GGA-PBEsol gives AlTaO4 in C2/c a lowest zone-centre optic mode frequency (negative when imaginary) of 111.9 cm-1, a mean clamped-ion dielectric constant of 5.137 and an orientationally averaged refractive index in the long-wavelength limit of 2.267.
HSE06 gives NbIr in Cmmm (remark: without LO-TO splitting) a highest Γ-point phonon frequency of 232 cm-1.
r²SCAN predicts that GaAl2B2N5 in Imm2 (P = 8 GPa) has a lowest zone-centre optic mode frequency (negative when imaginary) of 187.1 cm-1, a lattice thermal conductivity (κ_xx + κ_yy + κ_zz)/3 at 300 K of 65.91 W/m·K and an orientation-averaged phonon thermal conductivity at 300 K for isotopically pure material of 69.17 W/m·K.
PET-OMAD-S+D3(BJ) (machine-learned potential) predicts that Sc2InAlN4 in P4mm has a cell volume per atom of 11 Å³/atom.
SOGGA predicts that Ba3W2O9 in R-3m has a calculated bandgap energy of 2.7 eV.
r²SCAN predicts that Pt in Fm-3m (+1% uniaxial strain along [001]) has a cell volume per atom of 15 Å³/atom. In experiments on unstrained Pt (Fm-3m), the volume is 15.09 Å³/atom (diffraction).
r²SCAN gives Cu2HfSe3 in C2/m a length of lattice vector a of 19.15 Å, a b-axis length of 3.856 Å, a unit cell dimension c of 6.839 Å, a D_calc of 7.187 g cm⁻³, an average nearest-neighbor distance ⟨d_NN⟩ of 2.437 Å and a β (conventional cell) of 96.83 deg.
r²SCAN+rVV10 predicts that La2Cu in I4/mcm has a ΔE_f of 0.0 eV/atom.
r²SCAN gives cubic Na3Sb in Fm-3m (+0.75% equibiaxial strain in (001)) a cell volume per atom of 26 Å³/atom. In the lab, unstrained Na3Sb (P63/mmc) shows a volume of 29.48 Å³/atom (diffraction).
WC gives SnPb3Te4 in Pm-3m a ΔE_f of -0.4 eV/atom.
rVV10 gives Mo3S3Se2Te in P3m1 (uniaxial strain ε = -0.8% along [1-100]) a lowest zone-centre optic mode frequency (negative when imaginary) of 19.57 cm-1.
HSEsol gives MgMn2P2 in P-3m1 (remark: doubtful) a bulk modulus B of 70 GPa.